Calculations on FeNiP in P-62m with TPSS yield a magnetization M of 0.41 μ_B/atom. Calculations on InAl3P4 in Amm2, orthorhombic ((100) in-plane biaxial strain of +2%, no out-of-plane cell relaxation) with HSE06 hybrid DFT yield a computed smallest direct gap of 2.163 eV. With PET-OMat-S (machine-learned potential), we obtain for Mn3Ni5 in Cmmm, orthorhombic (uniaxial [010] strain of -2%) an elastic strain energy of 1.792 meV/atom and a uniaxial stress (+ tensile, − compressive) of -2.345 GPa. With optB88-vdW, we obtain for cubic perovskite BaNbO3 (at a pressure of 3 GPa) a D(E) averaged from about 0.2 eV below to about 0.2 eV above EF of 0.252 states/eV per atom. In experiments on unstrained InP (F-43m), the volume is 25.27 Å³/atom (diffraction). Calculations on wurtzite indium monophosphide (-0.8% isotropic strain within the (10-10) plane) with GFN1-xTB (tight binding) yield a V/N of 26.5 Å3/atom. With r2SCAN meta-GGA, we obtain for CrNi3S4 in P-43m, cubic a magnetization M of 0.22 μ_B/atom. When ZnSe (F-43m) is measured, the volume is 22.76 Å³/atom (diffraction). Calculations on zinc-blende ZnSe in F-43m with r2SCAN meta-GGA yield a V/N of 22.7 Å3/atom. With PBE0, we obtain for Cu2InGaS4 in I-42m, tetragonal a strong-absorption onset (α = 10 μm⁻¹) of 3.240 eV, a R(589 nm) of 22.13 %, a refractive index n (λ = 589 nm) of 2.774, an optical constant k at λ = 589 nm of 0.081, a refractive index n (λ = 193 nm) of 2.989 and an optical constant k at λ = 193 nm of 1.390. With WC, we obtain for GaBiSe4 in Cmmm, orthorhombic a V/N of 27.6 Å3/atom. With PET-OMat-S (machine-learned potential), we obtain for MnFe4Pd2Ni in P4/mmm (+2.4% uniaxial strain along [100]) an elastic strain energy of 5.851 meV/atom and a uniaxial stress (+ tensile, − compressive) of 5.944 GPa. Experiment gives La4Ti3O12 (R-3) a band gap of 3.95 eV (powder, diffuse reflectance onset). With WC, we obtain for La4Ti3O12 in R-3, rhombohedral a computed smallest direct gap of 3.052 eV. Calculations on Cs3AuGe4 in Pmmn, orthorhombic with DFT-LDA yield a computed smallest direct gap of 0.967 eV. With DFT (PBEsol), we obtain for Pb2ZrO2Se2 in I4/mmm, tetragonal (uniaxial [110] strain of +1%) a computed smallest direct gap of 1.570 eV. Calculations on Sc2Fe2Al in Immm with DFT (PBEsol) yield an enthalpy of formation of -0.28 eV atom⁻¹. Calculations on LaLu2TaO7 in Cmcm (+0.75% biaxial strain in the (001) plane) with DFT (PBEsol) yield a computed bandgap of 3.43 eV. With r2SCAN+D3(BJ), we obtain for C10H10I4N2Zn in P2_1/c, monoclinic a V/N of 15.8 Å3/atom.